Calculated properties

CdAs2O6 [P-31m] (-0.75% isotropic strain within the (0001) plane) was studied in DFT (PBEsol), where its perpendicular strain ε⊥ along the (0001) normal equals 0.694 %.
In experiments on VN (Fm-3m), the volume is 8.82 Å³/atom (293 K, diffraction). Within DFT (PBE), rock-salt VN [Fm-3m] is found to have a volume per atom of 8.7 Å³ per atom.
Within SevenNet-l3i5 (machine-learned potential), ordered Ga0.4Al0.6As0.6Sb0.4 [R3m] (+3% isotropic strain within the (11-20) plane) is found to have a volume per atom of 27.3 Å³ per atom.
Within HSE06@PBE, the bismuth aluminum oxide BiAl3O6 [Cm] is found to have a calculated minimum direct energy gap of 1.350 eV.
As measured, unstrained MnO2 (rutile, P42/mnm) has an ordered moment of 2.34 μB (for Mn, neutron scattering). the manganese oxide MnO2 [P42nm] (-1.5% isotropic strain within the (001) plane) was studied in PBEsol+U, where its largest on-site spin moment equals 2.971 Bohr magnetons.
In the lab, Sb2Se3 (phase not stated) shows a smallest direct gap of 1.17 eV (polycrystal, stoichiometric). Within DFT (PBEsol), Sb2Se3 [P21/m] (remark: doubtful: the gap is so narrow that the bands may be crossed or inverted) is found to have a calculated minimum direct energy gap of 0.207 eV.
Experimentally, unstrained AlAs (F-43m) has a smallest direct gap of 3.13 eV (Gamma-Gamma). wurtzite AlAs [P63mc] (on the lattice of GaAs) was studied in hybrid DFT (HSE06), where its calculated minimum direct energy gap equals 2.557 eV.
Within DFT (PBEsol), HfSnSi2O8 [Pm] (+3% biaxial strain in the (001) plane) (remark: doubtful) is found to have an E_strained − E_unstrained of 17.80 meV atom⁻¹.
Within DFT (r2SCAN), the magnesium cadmium zinc oxide MgCdZnO3 [P21] (+1.5% isotropic strain within the (001) plane) is found to have a mh* (harmonic average over directions) of 0.808 m0, an E_strained − E_unstrained of 1.813 meV atom⁻¹ and an average in-plane stress (tensile positive) of 1.413 GPa.
Within DFT (PBEsol), Na2Ba2H3F3 [P-4m2] (at 6 GPa) is found to have a volume per atom of 13.3 Å³ per atom.
Experiment gives PtSn4 (Ccce) a = 6.421, b = 11.359, c = 6.377 Å (orthorhombic PtSn4 type, single crystal, 300 K, Ccca setting, single-crystal X-ray diffraction, on the paper's own axes). Within DFT (LDA), PtSn4 [Ccce] is found to have an a-axis length of 6.377 Å, a b-axis length of 11.29 Å, a cell parameter along the c axis of 6.371 Å, a crystallographic density Dx of 9.703 g cm⁻³, an average nearest-neighbor distance of 2.772 Å and a shortest Pt nearest-neighbour distance of 2.772 Å.
Experimentally, ZnGa2Se4 (I-4) has a band gap of 2.2 eV (defect chalcopyrite, 298 K, approximate). defect chalcopyrite ZnGa2Se4 was studied in HSE06@PBE, where its calculated minimum direct energy gap equals 2.207 eV.
Within DFT (LDA), WPBr [P-6m2] (remark: doubtful: it includes the strain energy of another functional's geometry) is found to have a ΔHf of -0.06 eV per atom.
the cadmium manganese telluride Cd3Mn2Te5 [R-3m] (spins antiparallel between neighbouring (10-10) planes) was studied in DFT (PBEsol), where its crystallographic density Dx equals 7.117 g cm⁻³ and its average nearest-neighbor distance equals 2.869 Å.
A two-dimensional structure of niobium tungsten rhenium sulfide NbWReS6 (isotropic in-plane strain of +2.4%) was studied in GLLB-SC, where its CBM effective mass equals 1.17 m0.
A sheet of WVS4 (+0.8% biaxial strain in its plane) was studied in DFT (r2SCAN) (remark: without LO-TO splitting), where its highest Γ-point phonon frequency equals 417 cm^-1.
Within PBE+D4, the gold indium telluride AuInTe2 [P-6m2] is found to have a mean density of states in a window of roughly ±0.4 eV centred on EF of 0.506 states/eV per atom.
Experiment gives AgZn (Pm-3m) a volume of 15.72 Å³/atom (diffraction). beta′-AgZn was studied in PBE+D3(BJ), where its volume per atom equals 15.2 Å³ per atom.
In experiments on Sn (Fd-3m), the density is 5.75 g/cm³ (grey, diamond, 298 K). Within DFT (PBEsol), gray tin (Sn) (remark: doubtful) is found to have a crystallographic density Dx of 5.626 g cm⁻³.
Within DFT (PBEsol), intermetallic MoCo9 [P-6m2] (+1.6% isotropic strain within the (0001) plane) is found to have a volume per atom of 11.2 Å³ per atom.
Within SevenNet-l3i5 (machine-learned potential), the lead zirconium niobium oxide Pb3ZrNb2O9 [Pm] is found to have a min. optical phonon freq. at Γ (imag. as negative) of 11.75 cm^-1.
AlB5N5P [P3m1] (at 2 GPa) was studied in PBE+D3(BJ), where its a-axis length equals 2.649 Å, its cell parameter along the c axis equals 18.57 Å, its crystallographic density Dx equals 2.680 g cm⁻³, its average nearest-neighbor distance equals 1.601 Å, its shortest B nearest-neighbour distance equals 1.529 Å and its maximum first-shell B–neighbour separation r_max equals 1.802 Å.
LaYO3 [P3m1] (+2.25% biaxial strain in the (10-10) plane) was studied in DFT (PBE), where its cell parameter along the c axis equals 6.184 Å, its crystallographic density Dx equals 5.913 g cm⁻³, its average nearest-neighbor distance equals 2.320 Å, its shortest La nearest-neighbour distance equals 2.348 Å, its maximum first-shell La–neighbour separation r_max equals 2.667 Å and its perpendicular strain ε⊥ along the (10-10) normal equals -2.624 %.
Within DFT (LDA), the magnesium lead sulfide MgPbS2 [Pmmn] is found to have a mh* (harmonic average over directions) of 0.371 m0.
Within rVV10, CdGe2Cl6 [P-3m1] is found to have a crystallographic density Dx of 3.371 g cm⁻³, an average nearest-neighbor distance of 2.706 Å, an a-axis length of 3.921 Å, a cell parameter along the c axis of 17.40 Å and an average distance from the Cl site to its 3 nearest neighbors of 2.706 Å.
the aluminum vanadium nitride Al3V3N8 [P-6] was studied in PET-OMat-S (machine-learned potential) (remark: without LO-TO splitting), where its highest Γ-point phonon frequency equals 915 cm^-1.
ordered Ge0.5Si0.5C [R3m] was studied in PET-MAD-S 1.6+D3(BJ) (machine-learned potential), where its ΔHf equals -0.01 eV per atom.
the tin strontium hafnium oxide SnSrHf2O6 [P4/mmm] was studied in SevenNet-0 (machine-learned potential) (remark: without LO-TO splitting), where its highest Γ-point phonon frequency equals 765 cm^-1.
In2NAs [P-4m2] was studied in PET-OMat-S (machine-learned potential), where its volume per atom equals 22.1 Å³ per atom.
Within WC, the iron nickel boride FeNiB [Fmmm] (-2% isotropic strain within the (010) plane) is found to have a magnetic moment of 0.58 μB/atom.
Within DFT (PBE), Mn7FeNi8 [Fmmm] (-1% uniaxial strain along [100]) is found to have a magnetic moment of 2.15 μB/atom.
Within DFT (PBE), Sr2AlNbO6 [P4/mmm] is found to have a K0 of 163 GPa.